When FePd2Al3 (P-3m1, #164) is calculated with r2SCAN meta-GGA (remark: not the ground state), the density of states within about 0.4 eV of the Fermi level is 0.410 states/eV per atom, the spin polarisation near the Fermi level is -17.63 %, the highest zone-centre vibration of the computed cell is 307.0 cm⁻¹, the largest spin moment on one atom is 1.871 μB and the energy of mixing from FeAl and PdAl in the Pm-3m structure is -17.49 meV/atom. We ran DFT (PBEsol) on wurtzite MgO (P63mc) and found that its volume is 11.8 Å³ per atom. In the lab, MgO (Fm-3m) shows a volume of 9.35 Å³/atom (300 K, diffraction). When MgGeTe2 (P63mc) is calculated with MVS, the mean electron effective mass is 0.32 electron masses. When NiAs-type RhBi is calculated with r²SCAN+SOC, the volume is 21.1 Å³ per atom. Measurements on it find a volume of 20.55 Å³/atom (diffraction). We ran r2SCAN meta-GGA on germanium carbide (P-6m2, #187) (-3% biaxial strain parallel to (0001)) (remark: without LO-TO splitting) and found that its highest zone-center phonon frequency is 942 cm⁻¹. We ran r2SCAN meta-GGA on CsAuCdSe2 (Cmme, #67) (-1.5% biaxial strain parallel to (001)) (remark: without LO-TO splitting) and found that its highest zone-center phonon frequency is 228 cm⁻¹. We ran HSE06 hybrid DFT on MgLiVO4 (Cmcm, #63) and found that its calculated smallest direct gap is 5.388 eV. In experiments on it, the band gap is 3.43 eV (powder, UV-Vis diffuse reflectance). When Ba2Ca2Zn2BiAs3 (Cm, #8) is calculated with MACE-MPA-0+D3(BJ) (machine-learned potential), the volume is 27.7 Å³ per atom. We ran r2SCAN meta-GGA on MgPb4S4Se (C2/m, #12) and found that its volume is 25.6 Å³ per atom. When SbAsOS2 (Cmc21, #36) is calculated with rVV10 (remark: doubtful), the hole mass (harmonic mean over directions) is 0.679 m_e. When RbSrCO3F (P-6m2, #187) is calculated with MS2, the mean electron effective mass is 0.57 electron masses. We ran SG4 on CdHgZn2Se4 (P-42m, #111) and found that its volume is 25.3 Å³ per atom. We ran HSE06 hybrid DFT on CuAg3Si2Se6 (P1) and found that its calculated band gap is 1.57 eV. We ran PET-MAD-S 1.6 (machine-learned potential) on Rb2AuBr (Cmcm, #63) (with the lattice vectors of Rb2AuCl) and found that its lowest optical phonon at the zone centre (negative if imaginary) is 19.76 cm⁻¹. We ran r2SCAN meta-GGA on gold(III) phosphate (I-4, #82) (with the lattice vectors of AuAsO4) and found that its mean distance to the nearest neighbour is 1.627 Å and its mean distance from the P site to its 4 nearest neighbours is 1.550 Å. We ran TPSS on Hf4AgZn (P4/mmm, #123) (remark: doubtful: it includes the strain energy of another functional's geometry) and found that its formation energy is -0.15 eV per atom.